{"formula": "ZrSiO4", "sg": "I41/amd", "case": "-1.5% biaxial strain in the (100) plane", "xc": "DFT-PBE", "average electron effective mass [m_0]": 2.96}
{"formula": "rhombohedral Sb", "sg": "R-3m", "case": "at a pressure of 6 GPa", "xc": "DFT-PBE", "remark": "doubtful: the k-mesh, or the interpolation on it, may be too coarse", "DOS near EF (about ±0.2 eV) [states/eV per atom]": 0.131, "direction-averaged ωp [eV]": 3.556, "ħω_p,ab [eV]": 4.029, "c-axis Drude plasma frequency [eV]": 2.339, "direction-averaged ρλ [10⁻¹⁶ Ω m²]": 37.53, "basal-plane ρλ [10⁻¹⁶ Ω m²]": 30.12}
{"formula": "Ga5PAs4", "sg": "Cm", "xc": "PET-OMat-S+D3(BJ) (machine-learned potential)", "Debye characteristic temperature from elastic data [K]": 330.2}
{"formula": "HfZrSnSiO8", "sg": "Pmmm", "xc": "DFT-PBEsol", "computed Eg [eV]": 1.6}
{"formula": "CuIn2GeO6", "sg": "P-6m2", "case": "biaxially strained by -1.5% in the (11-20) plane", "xc": "CHGNet 0.3.0 (machine-learned potential)", "volume per atom [Å³/atom]": 12}
{"formula": "Sr2LaNbO6", "sg": "Pmm2", "case": "+3% (001) biaxial strain, out-of-plane dimension fixed", "xc": "PET-OMat-S (machine-learned potential)", "strain energy [meV atom⁻¹]": 12.44, "direction-averaged in-plane stress σip (positive for tension) [GPa]": 3.516}
{"formula": "WMoO6", "sg": "I4/mmm", "case": "biaxially strained by +1.5% in the (100) plane", "xc": "SevenNet-l3i5 (machine-learned potential)", "volume per atom [Å³/atom]": 15}
{"formula": "AuInO2", "sg": "P3m1", "xc": "PBE+D3(BJ)", "DOS near EF (about ±0.2 eV) [states/eV per atom]": 0.521, "Fermi velocity averaged over the Fermi surface [10⁵ m/s]": 1.113}
{"formula": "Li2VOsO6", "sg": "R3", "xc": "MACE-MPA-0 (machine-learned potential)", "remark": "without LO-TO splitting", "top zone-centre optical mode [cm⁻¹]": 585}
{"formula": "double perovskite Ba2CoMoO6", "xc": "DFT-PBE", "remark": "not the ground state", "volume per atom [Å³/atom]": 13, "lab value": "volume 13.22 Å³/atom (diffraction)"}
{"formula": "Al3B3N4Sb2", "sg": "Cm", "xc": "DFT (LDA)", "avg. 1NN shell distance (Sb site) [Å]": 2.444}
{"formula": "InGaAlP3", "sg": "P3m1", "xc": "DFT-PBEsol", "volume per atom [Å³/atom]": 22}